Simulation summary

crystal & symmetry & case & theory & result & experimental value \\
\hline
Mo2Ag2Cu & #107 & - & r²SCAN+SOC & density of states within about 0.2 eV of the Fermi energy 0.653 states/eV per atom & - \\
tetragonal monostrontium ruthenate & #140 & -0.5% (110) biaxial strain & TASK & density of states within about 0.2 eV of the Fermi energy 0.270 states/eV per atom; spin polarisation near the Fermi level -72.87 %; largest local spin magnetic moment μ_spin 1.498 μ_B & unstrained SrRuO3 (Pnma): ordered moment = 1.4 μB (for Ru, neutron powder diffraction) \\
HfPtCu2 & P4/mmm & - & GGA-PBEsol & density of states within about 0.2 eV of the Fermi energy 0.920 states/eV per atom & - \\
Ti2TaCN2 & #44 & - & r²SCAN & density of states within about 0.2 eV of the Fermi energy 0.358 states/eV per atom; direction-averaged Drude plasma frequency 6.605 eV; direction-averaged resistivity scaling figure of merit (ρ0λ) 8.233 10⁻¹⁶ Ω m² & - \\
Fe3Ge & #221 & uniaxially strained by -3% along [111] & BEEF-vdW & density of states within about 0.2 eV of the Fermi energy 0.798 states/eV per atom; Fermi velocity averaged over the Fermi surface 2.555 10⁵ m/s; spin polarisation near the Fermi level -44.06 %; largest local spin magnetic moment μ_spin 2.220 μ_B; E_strain 9.472 meV atom⁻¹; uniaxial normal stress (compression negative) -8.359 GPa & unstrained Fe3Ge (Pm-3m): ordered moment = 2.2 μB (for Fe, magnetization and Mossbauer spectroscopy) \\
HfSeH2 & #31 & - & DFT-LDA & density of states within about 0.2 eV of the Fermi energy 0.008 states/eV per atom & - \\
MgLuScIn & F-43m & on the lattice of MgLaScIn & GGA-PBEsol & density of states within about 0.2 eV of the Fermi energy 0.846 states/eV per atom; Fermi velocity averaged over the Fermi surface 3.095 10⁵ m/s; direction-averaged Drude plasma frequency 3.145 eV; direction-averaged resistivity scaling figure of merit (ρ0λ) 18.08 10⁻¹⁶ Ω m² & - \\
CuPt2Si & C2/m & - & DFT-LDA & density of states within about 0.2 eV of the Fermi energy 0.269 states/eV per atom & - \\
AuAl & #221 & lattice parameters set to PdAl values & optB88-vdW & density of states within about 0.2 eV of the Fermi energy 0.304 states/eV per atom; Fermi velocity averaged over the Fermi surface 10.65 10⁵ m/s & - \\
Nb7Au & P4/mmm & at 16 GPa & r²SCAN & density of states within about 0.2 eV of the Fermi energy 0.801 states/eV per atom & - \\
Ni3Ag3O4 & #166 & - & GGA-PBEsol & density of states within about 0.2 eV of the Fermi energy 0.618 states/eV per atom; spin polarisation near the Fermi level 12.77 %; largest local spin magnetic moment μ_spin 0.262 μ_B & - \\
Rh2AuAl & #123 & - & WC & density of states within about 0.2 eV of the Fermi energy 0.946 states/eV per atom; Fermi velocity averaged over the Fermi surface 3.003 10⁵ m/s & - \\